Calculations on monoclinic nickel tungstate ((001) biaxial strain, ε = -2%) with r²SCAN+rVV10 (remark: not the ground state) yield a largest on-site spin moment of 1.655 μ_B, a strain energy per atom of 8.470 meV per atom and an average in-plane stress (tensile positive) of -6.631 GPa. When NiWO4 (P2/c) is measured, the ordered moment is 2.25 μB (for Ni, by neutron diffraction, on a single crystal).
With MS0, we obtain for orthorhombic PdTeSe (Pmn2₁) a V/N of 22.7 Å^3/atom.
With evGW@r²SCAN, we obtain for tetragonal ordered Hf₀.₂₅Zr₀.₅Ti₀.₂₅O₂ (P4̄2m) ((100) biaxial strain, ε = -1%) a computed minimum vertical band gap of 6.200 eV.
Calculations on tetragonal ZnNi₂In (P4/mmm) with HSE06 (remark: without LO-TO splitting) yield a maximum zone-center phonon frequency (no LO-TO splitting) of 233 cm⁻¹.